Calculated properties

[DFT (PBE)] TiNi2AuZn2 in P4mm, No. 99: lowest ω_opt(Γ) (< 0 if imaginary) = 68.75 1/cm
[PET-OMAD-S+D3(BJ) (machine-learned potential)] In4AlAs5 in R3m: enthalpy of formation = -0.16 eV/atom
[MEAM (force field)] L10 CoNi in P4/mmm, No. 123: V/N = 11.0 Å³ per atom
[DFT (PBEsol)] Ca2Si2As2PBr3 in Cm, No. 8: V/N = 26.1 Å³ per atom
[GLLB-SC] β-gallium(II) sulfide, two-dimensional structure, 4-layer slab: electron effective mass m* = 0.53 mₑ
[DFT (PBE)] (11-20)-oriented Cd2HgS2Te surface in P3m1, No. 156, 8.6 Å thick layer: calculated E_g (direct) = 1.266 eV
[MACE-MPA-0 (machine-learned potential)] GeC3O8 in C2, Sb substituting for C (site 2 of 2), 1 in 6: ΔE_sub = -1.50 eV
[PBEsol+D3] InS (indium monosulfide) in Pnnm, No. 58: calculated band-gap energy = 1.38 eV; vs measured: band gap = 1.9 eV (single crystal, 300 K, optical measurements)